Computed values

We ran DFT (r2SCAN) on rhombohedral ordered HgTe<sub>0.5</sub>S<sub>0.5</sub> (R-3m) (remark: doubtful) and found that its average volume per atom is 24.7 Å^3/atom. When trigonal SnSSe (P3m1) (-0.8% biaxial strain parallel to (0001)) is calculated with PBE+D3(BJ), the average volume per atom is 23.8 Å^3/atom. When cubic SrCaHfSnO<sub>6</sub> (F-43m) is calculated with DFT (r2SCAN), the average volume per atom is 13.4 Å^3/atom. When orthorhombic Co<sub>2</sub>NiSi<sub>6</sub> (Cmmm) is calculated with MACE-MPA-0 (machine-learned potential), the average volume per atom is 13.1 Å^3/atom. We ran DFT (LDA) on hexagonal close-packed nickel (under 4.5 GPa) and found that its average volume per atom is 9.9 Å^3/atom. Measurements on Ni (Fm-3m) at ambient pressure find a volume of 10.94 Å³/atom (diffraction). When tetragonal BaPd<sub>2</sub>P<sub>2</sub> (P4/mmm) is calculated with PET-OMat-S (machine-learned potential), the average volume per atom is 21.3 Å^3/atom. We ran PET-OMat-S+D3(BJ) (machine-learned potential) on trigonal ordered Hg<sub>0.5</sub>Zn<sub>0.5</sub>S (P3m1) and found that its average volume per atom is 22.5 Å^3/atom. We ran PBE+D3(BJ) on W3ReS8 (Pmm2) (-2.4% uniaxial strain along [001]) and found that its average volume per atom is 17.0 Å^3/atom. We ran DFT-PBEsol on orthorhombic ordered Ta<sub>0.25</sub>Nb<sub>0.75</sub>C (Pmmm) (ε_[001] = +3%, uniaxial) and found that its average volume per atom is 11.1 Å^3/atom. When B2 TiRu (Pm-3m) (ε_[110] = +2.4%, uniaxial) is calculated with PW91, the average volume per atom is 14.8 Å^3/atom. When unstrained TiRu (Pm-3m) is measured, the volume is 14.47 Å³/atom (diffraction). When K (Im-3m) is calculated with revPBE, the average volume per atom is 79.1 Å^3/atom. Measurements on K (Im-3m) find a volume of 72.23 Å³/atom (78 K, diffraction). When copper (+2% biaxial strain parallel to (001)) is calculated with PET-OMAD-S (machine-learned potential), the average volume per atom is 11.4 Å^3/atom. Experimentally, unstrained Cu (Fm-3m) has a volume of 11.81 Å³/atom (diffraction). When TaW6 (I4/mmm) (-0.75% biaxial strain in the (001) plane) is calculated with PET-MAD-S 1.6 (machine-learned potential), the average volume per atom is 16.0 Å^3/atom. When white tin (tin) is calculated with MACE-MPA-0 (machine-learned potential), the average volume per atom is 28.4 Å^3/atom. Experiment gives Sn (I41/amd) a volume of 27.05 Å³/atom (diffraction). When trigonal HfV<sub>5</sub>CN<sub>5</sub> (P3m1) is calculated with DFT-PBE, the average volume per atom is 9.4 Å^3/atom. When cubic CSiO<sub>4</sub> (F-43m) is calculated with SevenNet-0 (machine-learned potential), the average volume per atom is 13.7 Å^3/atom.